| crystal | symmetry | system | method | remark | result | observed |
|---|---|---|---|---|---|---|
| MgO | - | Cu_Mg, 1-in-27 replacement | DFT (PBEsol) | - | total spin moment per cell 0.999 μB; largest atomic spin magnetic moment 0.598 μB | - |
| AlB3N4 | Amm2 | - | DFT (PBE) | - | volume per atom 7.1 Å³ per atom | - |
| Hf2ZrTi2N5 | Imm2 | (010) surface, 6.6 Å film | DFT (PBEsol) | - | average DOS within approximately ±0.2 eV of the Fermi level 0.393 states/eV per atom | - |
| ZrN | P-3m1 | O substituting for N, 1 in 18 | SCAN | - | average DOS within approximately ±0.4 eV of the Fermi level 0.357 states/eV per atom | - |
| ordered Cd0.5Zn0.5O | P3m1 | (11-20) surface plane, t_film = 6.8 Å | DFT (LDA) | - | electron affinity (EA) 5.33 eV | - |
| AsCa4SbSe | P3m1 | - | DFT (PBEsol) | doubtful: the cell and its end members may not have kept one structure | energy of mixing ΔE_mix (reference states: Ca4Sb2Se and Ca4As2Se, both in space group P-6m2) 0.734 meV atom⁻¹ | - |
| AlGe2SnY2 | - | (100) film, slab thickness of about 10 Å, indexed in the ordered cell, Y atoms nearest the surface replaced with Sc | DFT (PBE) | doubtful | average DOS within approximately ±0.2 eV of the Fermi level 0.527 states/eV per atom | - |
| In6P5As | Cm | (010) surface, 12.5 Å film | DFT (PBEsol) | - | computed direct band gap 0.947 eV | - |
| O2PbZn | P21/m | - | DFT (r2SCAN) | - | formation energy per atom -1.29 eV/atom | - |
| α-Sn | - | (110) surface plane, film thickness: 9.2 Å, termination: H | DFT (LDA) | - | electron affinity (EA) 3.70 eV | - |
| CuAu-I ordered In0.5Ga0.5As | P-4m2 | Li_i[0], relative to the pure elements, supercell of 32 atoms | MACE-MPA-0 (machine-learned potential) | - | E_f -0.39 eV | - |
| O6SnSr2Ti | P4/mbm | (100) surface plane, t_film = 11.3 Å | DFT (r2SCAN) | - | mean nearest-neighbour distance 2.037 Å; film thickness measured between the outermost atomic centers 10.71 Å; closest atom–atom distance 1.761 Å | - |
| wurtzite AlN | P63mc | Se substituting for N, under +0.75% of biaxial strain in the (0001) plane, 1 in 18 | DFT (PBEsol) | - | substitution energy E_sub 5.75 eV | - |
| CaLiN | Pnma | - | TPSS | doubtful: it includes the strain energy of another functional's geometry | formation energy per atom -0.69 eV/atom | formation enthalpy = -217 kJ/mol (powder, high-temperature oxide melt drop solution calorimetry) |
| CoNiPd | I4mm | (110) surface plane, t_film = 5.5 Å | MACE-MPA-0 (machine-learned potential) | - | surface energy per unit area 1.83 J m⁻² | - |
| MoNbS4 | Cm | - | PBE+D3(BJ) | - | volume per atom 17.6 Å³ per atom | - |
| BrCdO2Y | P21/m | - | DFT (PBEsol) | - | Debye temperature ΘD from the average sound velocity 227.6 K | - |
| beta-N4Si3 | P63/m | - | PET-OMat-S+D3(BJ) (machine-learned potential) | - | isotropic shear modulus μ (Hill approximation) 117.8 GPa; aggregate Young's modulus Y (VRH) 303.7 GPa; single-crystal elastic constant C11 408.4 GPa; single-crystal elastic constant C12 184.2 GPa; single-crystal elastic constant C13 112.9 GPa; single-crystal elastic constant C33 522.3 GPa | shear modulus = 123 GPa (β), Young's modulus = 304 GPa (β, ceramic, sintered), C11 = 438 GPa (β, gas-pressure sintered polycrystal, single-crystal constants derived from X-ray elastic constants via Kröner model, X-ray diffraction), C12 = 195 GPa (single crystal, Brillouin scattering), C13 = 120 GPa (β, single crystal, single-crystal grains in sintered ceramic), C33 = 574 GPa (β, single crystal) |
| B2 AlFe | - | - | PW91 | - | average DOS within approximately ±0.2 eV of the Fermi level 1.065 states/eV per atom; mean Fermi speed 3.232 10⁵ m/s; spin polarisation of the electronic states near the Fermi level -73.02 %; largest atomic spin magnetic moment 0.705 μB | ordered moment = 0 μB (for Fe) |
| Cs2F6InSc | Fm-3m | (110) surface plane, t_film = 13.4 Å | PET-MAD-S 1.6 (machine-learned potential) | - | surface energy per unit area 0.14 J m⁻² | - |
| anti-Ruddlesden–Popper As2Ca4O | - | (100) surface plane, t_film = 11.2 Å | hybrid DFT (HSE06) | - | electron affinity (EA) 2.72 eV | - |
| AlAsGa2Sb2 | - | (010) film, ~9 Å thick ({100} of the parent tetragonal lattice), outermost As replaced by N | DFT (PBE) | - | mean nearest-neighbour distance 2.459 Å; distance between the outermost atomic planes 7.279 Å; shortest interatomic distance between a substituted site and the remainder of the film 1.921 Å | - |
| AlGaO3 | R3c | Al_Ga[0], relative to the pure elements, supercell of 40 atoms | r²SCAN+D3(BJ) | doubtful: it includes the strain energy of another functional's geometry | E_f -2.92 eV | - |
| 6H-CSi | P63mc | P_C (site 1 of 3), 1-in-24 replacement | DFT (PBEsol) | - | a 3.108 Å; lattice constant c 15.26 Å; average distance from the impurity site to the 4 nearest atoms 2.152 Å; relative variation of the volume per atom 2.396 % | - |